DFT results

[r2SCAN] orthorhombic zinc selenite (ZnSeO3) (Pnma): volume per atom = 11.5 Å³/atom; vs experiment: ZnSeO3 (Pbca): volume 13.40 Å³/atom (diffraction)
[r2SCAN] orthorhombic Mg1 Ni1 Pb1 (Pnma), no spin: volume per atom = 19.6 Å³/atom
[r2SCAN] monoclinic Ca3 Li4 N6 Si2 (C2/m): volume per atom = 11.1 Å³/atom
[r2SCAN] hexagonal Ga5 Sr3 (P-62m): volume per atom = 26.3 Å³/atom